Calculated properties

| formula | space group | observed | functional | remark | ω_max(Γ) [cm^-1] |
|---|---|---|---|---|---|
| Li₂O (lithium oxide) | Fm-3m | highest zone-centre phonon = 520 cm⁻¹ (antifluorite, powder, Raman spectroscopy) | r²SCAN | without LO-TO splitting | 548 |